Formula, Space group, System, measured, Method, "Calculated direct gap E_g,dir [eV]"
ordered W0.5Mo0.5Te2, P-6m2, +3% biaxial strain in the (0001) plane, -, WC, 0.713
F2 Ge1, Pnma, -1.5% uniaxial strain along [010], -, HSE06@PBE, 5.553
ordered Hf0.5Zr0.5O2, P2_1, "+3.6% biaxial strain in the (010) plane, other dimensions held", -, DFT (PBEsol), 3.760
diamond cubic Si, Fd-3m, at 1.5 GPa, "Si (Fd-3m) at ambient pressure: smallest direct gap = 3.4 eV (298 K, at Γ)", PBE0, 4.030
ordered CaZr0.5Ti0.5O3, P4/mmm, -, -, PW91, 1.972
SnGe4Si7, Cm, +1.5% uniaxial strain along [010], -, DFT (LDA), 0.416
cubic BaTiO3, Pm-3m, -4.5% biaxial strain in the (110) plane, "unstrained BaTiO3 (Pm-3m): band gap = 3.41 eV (thermal gap from high-temperature equilibrium conductivity (above 600 C), conductivity minimum vs PO2)", GW (G₀W₀@PBE), 2.835
As1 Mg1 O6 V1, Cm, at 3 GPa, -, DFT (LDA), 2.214
B2 CsCl, -, +0.75% biaxial strain in the (110) plane, unstrained CsCl (Pm-3m): band gap = 8.3 eV, GW (G₀W₀@PBE), 7.436
Al1 Hg1 In1 Se2 Te2, C2, -, -, DFT (PBE), 0.817
ordered In0.25Al0.75As, Pm, -, -, PBE0@PBE, 2.593
CsRbSr2Cl6, Amm2, -0.5% biaxial strain in the (001) plane, -, HSE06@PBE, 6.631
ordered Sc0.25Ga0.25Al0.5N, P3m1, -, -, PBEsol0, 4.960
ordered Mg0.5Zn0.5H2O2, P2/m, -2.4% biaxial strain in the (100) plane, -, r2SCAN+D3(BJ), 3.962
rock-salt NaI, -, -, band gap = 5.8 eV, rev-vdW-DF2, 3.615
Ga1 In5 P6, P3m1, -0.75% uniaxial strain along [0001], -, PBE+D4, 0.530